Simulation summary

| crystal | symmetry | method | remark | formation enthalpy [eV atom⁻¹] | experiment |
|---|---|---|---|---|---|
| In8TeSeS2 | Cm, No. 8 | r²SCAN | - | -0.36 | - |
| HfPtSe3Te | Cm | MACE-MPA-0 (machine-learned potential) | doubtful: it includes the strain energy of another functional's geometry | -0.73 | - |
| Mg8Sb3AsN2 | Amm2, No. 38 | vdW-DF3-opt2 | doubtful: it includes the strain energy of another functional's geometry | -0.57 | - |
| RuPuB4 | Cmmm, No. 65 | r2SCAN-L | not the ground state; doubtful: it includes the strain energy of another functional's geometry | -0.58 | - |
| HfZr3Ti4N8 | R3m | r²SCAN | - | -1.89 | - |
| Mg8Ni5PdCu2 | P2/m | HSE06 | doubtful: it includes the strain energy of another functional's geometry | -0.21 | - |
| NbRb3Se2Te2 | Fmm2, No. 42 | PET-OMat-S (machine-learned potential) | - | -0.97 | - |
| PdMoTiHf | P4mm, No. 99 | BLYP | doubtful: it includes the strain energy of another functional's geometry | -0.43 | - |
| Be2GeSiAs3P | P1, No. 1 | MACE-MPA-0+D3(BJ) (machine-learned potential) | - | -0.21 | - |
| Ti2Pt2Pd | P4/mbm | GGA-PBEsol | - | -0.79 | - |
| zirconium tritelluride | P2_1/m, No. 11 | LDA | - | -0.73 | - |
| zeta-Ti4N3 | - | HSE06 | doubtful: it includes the strain energy of another functional's geometry | -1.68 | - |
| CoIrPd6Zn8 | I4/mmm | SOGGA | - | -0.44 | - |
| NiRu4V3 | I4/mmm, No. 139 | HSE06 | doubtful: it includes the strain energy of another functional's geometry | -0.34 | - |
| W2Te3Se3 | P-1, No. 2 | mBEEF | doubtful: it includes the strain energy of another functional's geometry | 0.00 | - |
| InPd2 | C2/m, No. 12 | BLYP | doubtful: it includes the strain energy of another functional's geometry | -0.34 | InPd2 (Pnma): formation enthalpy -181.2 kJ/mol, or -0.6261 eV/atom (powder, 320 K, liquid-tin solution calorimetry) |
| AuPt3Zr2Hf2 | I4mm, No. 107 | PET-OMat-S (machine-learned potential) | - | -0.78 | - |
| SnMg2SiP4 | I-4, No. 82 | vdW-DF-cx | doubtful: it includes the strain energy of another functional's geometry | -0.36 | - |
| W6NbTa | Imm2, No. 44 | GGA-PBEsol | - | -0.08 | - |
| CoSr3C3PN2 | Pm, No. 6 | HSE06 | - | -0.42 | - |
| HfBaAsPO8 | Cm, No. 8 | r²SCAN | - | -2.82 | - |
| Mo6Ta | R-3, No. 148 | r²SCAN | - | -0.06 | - |
| Ti3HfN4Se2 | Cm, No. 8 | PET-OMat-S (machine-learned potential) | - | -1.39 | - |
| TaTi2P | Cmcm, No. 63 | MACE-MPA-0 (machine-learned potential) | - | -0.78 | - |